{"formula": "Eu(OH)Cl", "sg": "R3m, No. 160", "xc": "r2SCAN+rVV10", "site magnetic moment (max.) [μB]": 6.71, "volume magnetization μ0M [T]": 1.15, "energy advantage of parallel spin alignment over the best alternative arrangement [meV per magnetic atom]": 4}
{"formula": "Co2BeB3", "sg": "P6/mmm", "xc": "r²SCAN", "net spin moment [μB/atom]": 0.3}
{"formula": "CsCu₂Se₃", "sg": "Cmcm, No. 63", "xc": "r²SCAN", "mean atomic volume [Å³ per atom]": 27}
{"formula": "LuCu₅S₄", "sg": "Pmn2₁, No. 31", "xc": "r²SCAN", "formation energy [eV per atom]": -0.7}
{"formula": "CdAlCl₄", "sg": "P3̄, No. 147", "xc": "r2SCAN+rVV10", "net spin moment [μB/atom]": 0.0}
{"formula": "Li₃PSe₄", "sg": "Pmn2₁, No. 31", "xc": "GGA-PBE", "net spin moment [μB/atom]": 0.0}
{"formula": "BaNiC2", "sg": "Cmcm", "xc": "r2SCAN+rVV10", "modulus of rigidity [GPa]": 60, "E [GPa]": 149}
{"formula": "Li2MoSiO5", "sg": "P4/nmm", "case": "no spin", "xc": "r²SCAN", "modulus of rigidity [GPa]": 56, "E [GPa]": 143}
{"formula": "CaMnGe", "sg": "P6̄2m, No. 189", "xc": "r²SCAN", "mean atomic volume [Å³ per atom]": 21, "measured": "CaMnGe (P4/nmm): volume 21.53 Å³/atom (diffraction)"}
{"formula": "enargite-type Cu₃PSe₄", "xc": "HSE", "calculated minimum direct band gap [eV]": 1.07, "measured": "band gap 1.4 eV (powder, 295 K, diffuse reflectance)"}
{"formula": "KHgScO3", "sg": "P-1", "xc": "r²SCAN", "modulus of rigidity [GPa]": 24, "E [GPa]": 62}
{"formula": "AgCu₆O₈", "sg": "Fm3̄m, No. 225", "xc": "r²SCAN", "site magnetic moment (max.) [μB]": 0.36, "volume magnetization μ0M [T]": 0.01, "magnitude of the spin polarisation P at the Fermi energy [%]": 3, "energy advantage of parallel spin alignment over the best alternative arrangement [meV per magnetic atom]": -6.4}
{"formula": "NaCr₃V₂S₈", "sg": "Cm, No. 8", "xc": "r²SCAN", "site magnetic moment (max.) [μB]": 2.74, "volume magnetization μ0M [T]": 0.32, "magnitude of the spin polarisation P at the Fermi energy [%]": 100, "energy advantage of parallel spin alignment over the best alternative arrangement [meV per magnetic atom]": -23.1}
{"formula": "ordered CuBr₁.₅Cl₀.₅", "sg": "P1, No. 1", "xc": "optB86b-vdW", "crystal density [g/cm^3]": 4.62}
{"formula": "SrTeO₃", "sg": "P6₃mc, No. 186", "xc": "GGA-PBE", "mean atomic volume [Å³ per atom]": 23, "measured": "SrTeO3 (C2): volume 17.89 Å³/atom (295 K, diffraction)"}
{"formula": "α-PbSnF₄", "sg": "P4/nmm, No. 129", "xc": "Slack's formula on r2SCAN+rVV10's elastic constants", "phonon thermal conductivity at room temperature (Slack model) [W m⁻¹ K⁻¹]": 0.3}